We ran PET-OMat-S (machine-learned potential) on FeB-type HfSi and found that its formation energy is -0.81 eV/atom. Experiment gives it a formation enthalpy of -34 kcal/mol (298 K, listed as formation energy). We ran GGA-PBEsol on orthorhombic Nb2O5 [Pmm2] (+0.5% isotropic strain within the (010) plane) and found that its calculated smallest direct gap is 2.085 eV. Measurements on unstrained Nb2O5 (orthorhombic T-phase, Pbam) find a band gap of 3.42 eV (powder, UV-vis spectroscopy). We ran GGA-PBE on antifluorite Mg2Sn [Fm-3m] and found that its longitudinal speed of sound in a polycrystal is 4.645 km/s, its transverse speed of sound in a polycrystal is 2.728 km/s and its elastic Debye temperature is 302.0 K. Experimentally, it has a Debye temperature of 340 K (from elastic constants, from measured elastic constants). We ran RPBE on hcp Nb [P6_3/mmc] and found that its density of states within about 0.2 eV of the Fermi level is 1.434 states/eV per atom, its mean Fermi velocity is 4.602 10⁵ m/s and its energy relative to the bcc structure is 287.8 meV/atom. When trigonal ordered NbS0.5Se0.5Te [P3m1] is calculated with DFT-LDA (remark: doubtful: it includes the strain energy of another functional's geometry), the formation energy is -0.77 eV/atom. When tetragonal ordered Ba0.5Ca0.5MnBi2 [P4mm] is calculated with r²SCAN (remark: not the ground state; doubtful), the density of states within about 0.2 eV of the Fermi level is 0.492 states/eV per atom. We ran r²SCAN on alpha-Sn and found that its lattice constant a is 6.565 Å, its density is 5.575 g/cm³ and its mean distance to the nearest neighbour is 2.843 Å. As measured, it has a = 6.489 Å (alpha) and a density of 5.769 g/cm³ (gray, cubic, 298 K). We ran GGA-PBEsol on paraelectric LiNbO3 (16 GPa) and found that its hole mass (harmonic mean over directions) is 0.751 m_e. When Cu6InSn [P4/mmm] is calculated with PW91, the volume is 14.5 Å³/atom. When R8 Ge is calculated with DFT-LDA (remark: doubtful: it includes the strain energy of another functional's geometry), the energy relative to the lonsdaleite structure is 98.93 meV/atom. When trigonal SrGaGeH [P3m1] is calculated with GGA-PBEsol, the volume is 18.6 Å³/atom. We ran LDA (VWN) on rhombohedral Mn2OS [R-3m] (ferromagnetic (10-10) sheets with alternating magnetization) and found that its magnetic moment is 0.00 μB/atom. When orthorhombic ordered GaP0.4As0.4Sb0.2 [Imm2] (in the Al5P2As2Sb lattice) is calculated with PET-MAD-S 1.6 (machine-learned potential), the shear modulus (Hill average) is 41.34 GPa, the Young's modulus (Hill average) is 101.4 GPa, the Poisson's ratio (Hill average) is 0.227, the longitudinal speed of sound in a polycrystal is 4.887 km/s, the transverse speed of sound in a polycrystal is 2.905 km/s and the elastic Debye temperature is 336.1 K. We ran r²SCAN on monoclinic HfVN2F2 [Pm] (remark: doubtful: so small a gap may close between the k-points) and found that its calculated band gap is 0.04 eV. We ran GGA-PBE on tetragonal ordered BaHf0.5Zr0.5O3 [P4/mmm] and found that its formation energy is -3.34 eV/atom. When trigonal CoAlNi [P3m1] is calculated with SevenNet-0 (machine-learned potential), the formation energy is -0.18 eV/atom. When hexagonal ThZn2 [P6/mmm] is calculated with GGA-PBEsol, the volume is 20.7 Å³/atom. In experiments on it, the volume is 21.23 Å³/atom (diffraction). When hexagonal close-packed Lu is calculated with WC, the volume is 27.3 Å³/atom. Measurements on Lu (P63/mmc) find a volume of 29.50 Å³/atom (diffraction). When α-quartz GeO2 is calculated with GGA-PBE, the formation energy is -1.56 eV/atom. In the lab, GeO2 (P3221) shows a formation enthalpy of -132.58 kcal/mol, or -1.9164 eV/atom (hexagonal, 298 K, fluorine bomb calorimetry). When a sheet of WMoS2Se2 is calculated with GGA-PBE, the calculated band gap is 1.47 eV. When a sheet of WSSe is calculated with HSE06@PBE, the calculated smallest direct gap is 2.492 eV. When cubic LiZnAuSn [F-43m] (3 GPa) is calculated with r²SCAN, the volume is 16.8 Å³/atom. When orthorhombic LuGaYN3 [Imm2] is calculated with GGA-PBE (remark: without LO-TO splitting), the highest zone-center phonon is 556 cm-1. We ran SevenNet-0+D3(BJ) (machine-learned potential) on trigonal ordered Bi2SbTe2.5Se0.5 [P3m1] (biaxially strained by +3% in the (0001) plane, cell otherwise fixed) and found that its energy relative to the unstrained cell is 14.81 meV/atom and its mean in-plane stress, positive in tension is 2.190 GPa.